| compound | space group | functional | result | expt. |
|---|---|---|---|---|
| BiO$_{8}$Se$_{2}$V | #14 | SCAN | volume 13.8 A^3/atom | volume 13.71 Å³/atom (293 K, diffraction) |
| KLuW2O8 | C2/c | revPBE+D3 | formation energy from the elements -2.47 eV/atom | - |
| spinel cadmium thioindate | - | r2SCAN0 | calculated lowest direct bandgap 3.49 eV | smallest direct gap 2.62 eV (spinel, 300 K, allowed transition, optical) |
| NbSe3 | P21/m | rVV10 | compression modulus 45 GPa | - |